Calculated properties

According to LDA, akimotoite (MgSiO3) (space group R-3) has a volume of 9 Å³/atom. As measured, it has a volume of 8.75 Å³/atom (diffraction).